Simulation summary

MS2 predicts that Fe2Ge3 (P-4c2, #116) has an energy of formation of -0.11 eV per atom.
optB88-vdW gives orthorhombic LuFeO3 (Pnma) an energy of formation of -2.66 eV per atom.
Measurements on RuSb2 (Pnnm) find a formation enthalpy of -50.39 kJ/mol (powder, high-temperature direct synthesis calorimetry). r2SCAN+rVV10 gives marcasite-type ruthenium diantimonide an energy of formation of -0.30 eV per atom.
r²SCAN gives MnPSe3 (R-3) an energy of formation of -0.51 eV per atom.
HSE06+D3 gives CsYZnSe3 (Cmcm) an energy of formation of -1.66 eV per atom.
In the lab, CaTiO3 (perovskite, Pnma) shows a formation enthalpy of -1661 kJ/mol (298.15 K). HSE06+D3 gives cubic calcium titanate an energy of formation of -3.31 eV per atom.
rVV10 gives C14 TiCr2 (P63/mmc) an energy of formation of -0.08 eV per atom.
HSE06 predicts that Sc5Ge3 (P63/mcm) has an energy of formation of -0.91 eV per atom.
rev-vdW-DF2 gives Mn5Si3O12 (Ia-3d, #230) an energy of formation of -2.13 eV per atom.
Experiment gives CsPbI3 (Pnma) a formation enthalpy of -538.9 kJ/mol (solution calorimetry in DMSO). BLYP predicts that δ-cesium lead triiodide (Pnma, #62) has an energy of formation of -1.11 eV per atom.
As measured, CuFe2O4 (phase not stated) has a formation enthalpy of -230.69 kcal/mol (single crystal, 298 K). revPBE+D3 predicts that inverse spinel copper ferrite (Imma, #74) (remark: D3 may have made this false) has an energy of formation of -0.99 eV per atom.
As measured, ZnSeO3 (α) has a formation enthalpy of -636.8 kJ/mol, or -1.32 eV/atom (single crystal, 298.15 K, solution calorimetry). HSE06+D3 gives zinc selenite (ZnSeO3) (Pbca, #61) an energy of formation of -1.14 eV per atom.
In experiments on CaNb2O6 (Pbcn), the formation enthalpy is -2664 kJ/mol (powder, 298.15 K). PET-OMat (a learned potential that was trained on PBE), at its own relaxed structure and not DFT's predicts that columbite-type calcium metaniobate has an energy of formation of -2.77 eV per atom.
When As2O3 (P21/c) is measured, the formation enthalpy is -156.2 kcal/mol (claudetite, single crystal, 298 K). PET-OMATPES (a learned potential that was trained on r2SCAN), at its own relaxed structure and not DFT's gives claudetite I (arsenic(III) oxide) an energy of formation of -1.25 eV per atom.
When YSi (Cmcm) is measured, the formation enthalpy is -0.698 eV/atom (298 K). vdW-DF-cx gives CrB-type yttrium monosilicide an energy of formation of -0.93 eV per atom.
In experiments on CrOCl (Pmmn), the formation enthalpy is -139 kcal/mol, or -2.01 eV/atom. r2SCANh gives chromium(III) oxychloride (CrOCl) (Pmmn, #59) an energy of formation of -2.09 eV per atom.